Computed values

Ba₅P₃ in R-3m, non-spin-polarized | r2SCAN+rVV10 | cell volume per atom: 46 A^3/atom
wurtzite cadmium monosulfide | r2SCAN+rVV10 | cell volume per atom: 25 A^3/atom; vs experimental value: volume 25.12 Å³/atom (diffraction)
3R-silver cobaltite | r2SCAN+U | cell volume per atom: 11 A^3/atom
V2SiS4 in Pnma | r2SCAN+rVV10 | cell volume per atom: 18 A^3/atom
InVI3 in P63/mmc | r2SCAN+rVV10 | cell volume per atom: 35 A^3/atom
NaNb8In in Pmma | r2SCAN+rVV10 | cell volume per atom: 19 A^3/atom
AlCrV₂O₆ in R3 | HSE06 hybrid DFT | cell volume per atom: 10 A^3/atom
Cs₅Cd₃F₁₁ in P4/mmm | r2SCAN+rVV10 | cell volume per atom: 20 A^3/atom